Computed values

PET-OMat-S (machine-learned potential) run on Ir3Ge7-type trimolybdenum heptaantimonide, at 1 GPa finished: average volume per atom = 22.3 Å³ per atom
DFT (PBE) run on Hf3S5Te, two-dimensional crystal, +6% biaxial strain in its plane finished: mean NN distance = 2.638 Å, distance between the outermost atomic planes = 3.115 Å, shortest S–neighbor distance in the first coordination shell = 2.596 Å, maximum first-shell bond length around sulfur = 2.610 Å
r2SCAN meta-GGA run on NiBr2 (nickelous bromide), two-dimensional crystal finished: computed bandgap = 1.85 eV
DFT (PBEsol) run on schreibersite (triiron phosphide), +0.5% uniaxial strain along [001] finished: average lateral strain = -0.166 %
rev-vdW-DF2 run on half-Heusler TiNiSi, on the lattice of VNiSi finished: computed bandgap = 0.82 eV
DFT-LDA run on BiInO2Te [I4mm, no. 107] finished: computed bandgap = 0.00 eV
DFT (PBEsol) run on Sn3C2Ge [Cm] finished: electronic density of states near the Fermi level (within about 0.4 eV) = 0.179 states/eV per atom
vdW-DF-cx run on V3ReS6Se2 [P3m1, no. 156] finished: computed bandgap = 0.00 eV
MACE-MPA-0 (machine-learned potential) run on Sc2CO [R-3m, no. 166], +0.8% biaxial strain in the (0001) plane finished: average volume per atom = 12.2 Å³ per atom
WC run on body-centered cubic vanadium metal, at 3 GPa finished: average volume per atom = 12.8 Å³ per atom [lab value: V (Im-3m) at ambient pressure: volume = 13.73 Å³/atom (diffraction)]
DFT (PBEsol) run on CaPtZnGa [R3m] finished: average volume per atom = 20.4 Å³ per atom
DFT (PBEsol) run on α-hexaboron monoxide, -4.5% uniaxial strain along [0001], other dimensions held finished: E_strained − E_unstrained = 23.06 meV/atom, uniaxial stress σ (positive in tension) = -22.85 GPa
DFT (PBEsol) run on wurtzite indium mononitride [P6_3mc, no. 186] finished: average volume per atom = 15.5 Å³ per atom [lab value: volume = 15.39 Å³/atom (diffraction)]
DFT (PBEsol) run on Ta4NbC5 [P-6m2, no. 187], on the lattice of Ta4NbN5 finished: electronic density of states near the Fermi level (within about 0.2 eV) = 0.718 states/eV per atom, Hill shear modulus = 168.0 GPa, E_Hill = 440.0 GPa, elastic stiffness constant C11 = 641.3 GPa, elastic stiffness constant C12 = 268.1 GPa, elastic stiffness constant C13 = 197.5 GPa
mBJ run on Cd2SSe [R3m] finished: computed Eg^dir = 2.119 eV
r2SCAN+D3(BJ) run on BAl3P2As2 [P3m1, no. 156] finished: average volume per atom = 19.3 Å³ per atom